{"compound": "NiPS3 (nickel phosphorus trisulfide)", "space_group": "C2/m", "system": "+3% uniaxial strain along [100]", "method": "DFT (LDA)", "largest atomic spin magnetic moment [μ_B]": 0.998, "expt.": "unstrained NiPS3 (monoclinic layered honeycomb, C2/m): ordered moment 1.05 μB (for Ni, quoted from earlier experiment)"}